| compound | symmetry | case | measured | method | remark | result |
|---|---|---|---|---|---|---|
| Ba₃C | #193 | +0.5% (0001) biaxial strain | - | GGA-PBE | - | volume 48.7 Å^3/atom |
| CoIrGeSi | #4 | +0.75% axial strain in the [100] direction | - | GGA-PBE | - | volume 13.3 Å^3/atom |
| Sb3GaAs4 | P3m1 | - | - | optB88-vdW | - | density of electronic states g(E) within roughly 0.2 eV on either side of the Fermi level 0.290 states/eV per atom |
| PbAgCoFe | #216 | 6 GPa | - | GGA-PBEsol | doubtful | density of electronic states g(E) within roughly 0.2 eV on either side of the Fermi level 0.541 states/eV per atom; spin polarisation of the electronic states near the Fermi level -25.74 % |
| TiZrN₂ | #123 | - | - | GGA-PBE | - | density of electronic states g(E) within roughly 0.2 eV on either side of the Fermi level 0.429 states/eV per atom; average vF 7.140 10⁵ m/s; ΔE relative to C2/m 14.09 meV/atom |
| Fe7CoMnNi5 | P4mm | - | - | GGA-PBEsol | doubtful | total magnetic moment per atom 1.32 μB per atom |
| PbCuZr | #194 | -1.2% (0001) biaxial strain | - | GGA-PBE | - | density of electronic states g(E) within roughly 0.2 eV on either side of the Fermi level 0.377 states/eV per atom; total energy per atom referenced to zero strain 3.406 meV/atom; mean in-plane stress σ∥ (positive = tensile) -2.382 GPa |
| AlGaYN₃ | #4 | - | - | GGA-PBE | - | cell length a 5.855 angstrom; unit cell dimension b 5.224 angstrom; unit-cell parameter c 5.907 angstrom; density ρ 4.816 g/cm3; average nearest-neighbor distance ⟨dNN⟩ 1.971 angstrom; angle β between the conventional lattice vectors a and c 119.7 deg |
| aluminium (Al) | - | initial structure: fcc | bulk modulus = 75.2 GPa | optB88-vdW | - | bulk modulus B0 68 GPa |
| AgNaSe | #129 | - | - | r²SCAN | - | E_f -0.75 eV per atom |
| RuCoAl2 | P4/mmm | P4/mmm order with 33% unlike pairs | - | GGA-PBE | - | density of electronic states g(E) within roughly 0.4 eV on either side of the Fermi level 0.554 states/eV per atom |
| SnSiO₄ | #187 | - | - | r²SCAN | - | volume 22.3 Å^3/atom |
| C2Si3 | Cm | -2.4% uniaxial strain along [100] | - | non-SCC DFTB (tight binding) | - | total energy per atom referenced to zero strain 4.039 meV/atom; uniaxial stress σ (positive in tension) -1.858 GPa |
| ZnMgO₂ | #156 | -1.5% axial strain in the [112̄0] direction | - | MACE-MPA-0 (machine-learned potential) | - | total energy per atom referenced to zero strain 1.097 meV/atom; uniaxial stress σ (positive in tension) -1.931 GPa |
| AlIn₂Sb₂As | #156 | +1.2% (0001) biaxial strain | - | PBE0 | - | calculated electronic band gap 0.00 eV |
| Ge₅Si | #164 | (0001) biaxial strain, ε∥ = -3%, ε⊥ = 0 | - | PET-OMAD-S (machine-learned potential) | - | total energy per atom referenced to zero strain 23.10 meV/atom; mean in-plane stress σ∥ (positive = tensile) -5.928 GPa |
| HgAg3 | Pm-3m | - | - | LDA | - | volume 17.0 Å^3/atom |
| SnSi7 | P-43m | +1.5% uniaxial strain along [110], other dimensions held | - | GW (G0W0@PBE) | - | calculated electronic band gap 0.60 eV |
| wurtzite carborundum | - | initialized in the wurtzite phase | - | GGA-PBE | - | ΔE relative to P63mc 3.76 meV/atom |
| Co₃VCa₆O₁₂ | #5 | - | - | PBE+U | - | cell length a 8.773 angstrom; unit cell dimension b 9.122 angstrom; unit-cell parameter c 6.339 angstrom; angle β between the conventional lattice vectors a and c 93.30 deg |
| InBiMnTe₄ | - | nanosheet | - | GGA-PBE | - | total magnetic moment per atom 0.71 μB per atom |
| Sn₃S₅Se | #156 | -0.75% (0001) biaxial strain | - | r²SCAN+D3(BJ) | - | mh* (harmonic average over directions) 0.554 mₑ |
| BePbSSe | P3m1 | - | - | LDA | doubtful: it includes the strain energy of another functional's geometry | E_f -0.51 eV per atom |
| Al₃Ga₃As₂Sb₄ | #8 | - | - | r²SCAN | - | volume 26.9 Å^3/atom |
| Ti₂AlCuO₆ | #146 | -2.25% (0001) biaxial strain | - | GW (G0W0@PBEsol) | - | calculated electronic band gap 1.91 eV |
| Ti₃GeO₈ | #8 | - | - | optB88-vdW | - | calculated electronic band gap 2.62 eV |
| RuBiO₃ | #161 | - | - | GGA-PBEsol | - | volume 11.8 Å^3/atom |
| nickel (Ni) | - | - | ordered moment = 0.62 μB (for Ni, neutron scattering) | rSCAN | - | density of electronic states g(E) within roughly 0.2 eV on either side of the Fermi level 1.248 states/eV per atom; average vF 3.542 10⁵ m/s; spin polarisation of the electronic states near the Fermi level -77.03 %; maximum local spin moment 0.792 μ_B |
| ReSTe | #186 | - | - | PBE+D3(BJ) | - | C33 70.36 GPa; C44 21.79 GPa |
| Zn₂CoTi | #225 | - | - | PW91 | - | density of electronic states g(E) within roughly 0.2 eV on either side of the Fermi level 0.554 states/eV per atom; average vF 3.553 10⁵ m/s |
| trigonal Te | P3121 | +1% biaxial strain in the (0001) plane | - | PET-MAD-S 1.6+D3(BJ) (machine-learned potential) | - | total energy per atom referenced to zero strain 0.492 meV/atom; mean in-plane stress σ∥ (positive = tensile) 0.224 GPa |
| Ti6BSi2 | P-62m | +1.6% biaxial strain in the (0001) plane | unstrained Ti6BSi2 (P-62m): volume = 14.86 Å³/atom (diffraction) | GGA-PBEsol | - | volume 14.5 Å^3/atom |